Within DFT-LDA, Li2PtGa in F-43m is found to have a cell volume per atom of 13 A^3/atom. Measurements on it find a volume of 13.97 Å³/atom (diffraction). hcp scandium was studied in GGA-PBEsol (remark: without LO-TO splitting), where its highest optical phonon frequency at Γ equals 236 cm⁻¹. Experimentally, it has a highest zone-centre phonon of 230.5 cm⁻¹ (inelastic neutron scattering). iridium (ε_biax = -1.5% in the (001) plane) was studied in DFT-LDA, where its mean density of states in a window of roughly ±0.2 eV centred on EF equals 0.871 states/eV per atom, its mean Fermi speed equals 8.233 10⁵ m/s, its direction-averaged Drude plasma frequency equals 11.05 eV, its Drude ħω_p (ab-plane component) equals 10.96 eV, its intraband plasma energy for polarisation parallel to the c axis equals 11.22 eV and its (ρλ)_avg over directions equals 3.586 10⁻¹⁶ Ω m². Experiment gives Ir (Fm-3m) a product of resistivity and mean free path of 3.8 10⁻¹⁶ Ω m² (film, 295 K, by Fuchs' model, Fuchs-Sondheimer fit of resistivity against thickness). Within GGA-PBEsol, TaIrCo2 in P4/mmm is found to have a (ρλ)_avg over directions of 10.02 10⁻¹⁶ Ω m², a resistivity–mean free path product in the basal plane of 11.02 10⁻¹⁶ Ω m², a ρλ figure of merit for c-axis transport of 8.475 10⁻¹⁶ Ω m², an isotropic Poisson ratio (VRH) of 0.265, an aggregate compressional wave velocity VP of 5.689 km/s and a polycrystalline shear wave velocity of 3.219 km/s.